First-principles data

With DFT-r2SCAN, we obtain for SnSiO4 [No. 46] a lattice parameter a of 5.528 angstrom, a unit-cell parameter b of 9.480 angstrom, a cell parameter along the c axis of 10.79 angstrom, a ρ_calc of 2.475 g/cm³ and a mean nearest-neighbour (NN) spacing of 1.715 angstrom.

Calculations on B4SbP3 [No. 215] (biaxial ε∥ = +1%, (110) plane) with PBE+D3(BJ) yield a directional harmonic mean hole mass ⟨1/mh*⟩⁻¹ of 0.290 m0.

Experimentally, LaMnSi (PbFCl type, P4/nmm) has a saturation moment per atom of 0.08 μB. With DFT (LDA), we obtain for LaMnSi [No. 129] (opposite spins on successive (100) layers) a net spin moment of 0.00 μB per atom.

With DFT-PBEsol, we obtain for Hf3Zr2C5 [R-3m] a N(E) within ~0.2 eV of EF of 0.148 states/eV per atom.

Calculations on La2ScIn9 [No. 164] (biaxial ε∥ = +2%, (0001) plane) with SevenNet-l3i5 (machine-learned potential) yield an average volume per atom of 26.7 Å^3/atom.

Calculations on BaSrTi2O6 [No. 6] (biaxial ε∥ = -1.6%, (100) plane) with PET-OMAD-S (machine-learned potential) yield an average volume per atom of 12.2 Å^3/atom.

With PBE0, we obtain for PbZnO2 [No. 129] (biaxial ε∥ = +1%, (001) plane) a calculated bandgap energy of 2.44 eV.

Measurements on NiS (P63/mmc) find a Debye temperature of 373 K (calorimetric, low-temperature heat capacity). With PET-OMat-S (machine-learned potential), we obtain for NiS [No. 225] a longitudinal acoustic velocity (polycrystalline average) of 5.529 km s⁻¹, an aggregate shear-wave velocity VS of 2.693 km s⁻¹ and a θD^el of 381.2 K.

Calculations on Cu2PF [No. 115] with revPBE yield a lowest ω_opt(Γ) (< 0 if imaginary) of -25.58 1/cm.

Calculations on MoTeO6 [No. 31] (biaxial ε∥ = -1%, (010) plane) with DFT-PBE (remark: doubtful) yield a N(E) within ~0.4 eV of EF of 0.183 states/eV per atom.

Calculations on Cs4SnTeS3 [No. 44] (Cm configuration, 33% heteroatomic pairs) with DFT-PBEsol yield an energy relative to the R3m ordering of -3.718 meV per atom.

Calculations on Ga3AsSb2 [No. 119] with DFT-r2SCAN yield a formation enthalpy of -0.27 eV atom⁻¹.